Calculations on δ-AuSn [P6₃/mmc] (uniaxial [0001] strain of +0.5%) with GAM yield a mean atomic volume of 26.0 A^3/atom. As measured, unstrained AuSn (P63/mmc) has a volume of 22.35 Å³/atom (diffraction).
With MACE-MPA-0 (machine-learned potential), we obtain for Ti4Mo3Rh [Pmmm] a softest optical mode frequency at q = 0 (negative if unstable) of 75.19 1/cm.